Computed values

When Cd3Hg2SeTe4 in I-4m2 is calculated with r2SCAN+rVV10, the atomic volume is 33.5 A^3/atom.

When tetragonal SrLa2S2H4 in I4/mmm, No. 139 is calculated with PBEsol+D3(BJ)+SOC, the atomic volume is 16.2 A^3/atom.

We ran LDA on monoclinic Ag2HgSnSTe3 in Cm, No. 8 (at a pressure of 2 GPa) and found that its atomic volume is 28.6 A^3/atom.

When tetragonal intermetallic ReNi8 in I4/mmm, No. 139 is calculated with vdW-DF2, the atomic volume is 12.1 A^3/atom.

When rhombohedral GeTiO3 in R-3, No. 148 is calculated with PET-OMat-S (machine-learned potential), the atomic volume is 14.5 A^3/atom.

When chalcopyrite CdSnSb2 (biaxial ε_∥ = +2.4%, (100) plane) is calculated with r2SCAN+rVV10, the atomic volume is 35.0 A^3/atom.

We ran vdW-DF on half-Heusler TiRhSb and found that its atomic volume is 20.3 A^3/atom.

When hexagonal lead telluride (PbTe) in P6_3/mmc, No. 194 is calculated with r2SCAN, the atomic volume is 35.4 A^3/atom. Experiment gives PbTe (Fm-3m) a volume of 33.60 Å³/atom (diffraction).

When trigonal intermetallic Pt3Ag2Cu in P-3m1, No. 164 (uniaxial [11-20] strain of +2%) is calculated with EAM (force field), the atomic volume is 14.6 A^3/atom.

When hexagonal magnesium cyanamide (MgCN2) in P6_3/mmc, No. 194 (at a pressure of 1.5 GPa) is calculated with PET-OMAD-S (machine-learned potential), the atomic volume is 10.7 A^3/atom.

We ran TM on tetragonal strontium gold silicide SrAuSi in I-4m2, No. 119 and found that its atomic volume is 23.8 A^3/atom.

When CuAu-ordered Ga0.5Al0.5N in P-4m2, No. 115 (at a pressure of 5 GPa) is calculated with r2SCAN, the atomic volume is 10.7 A^3/atom.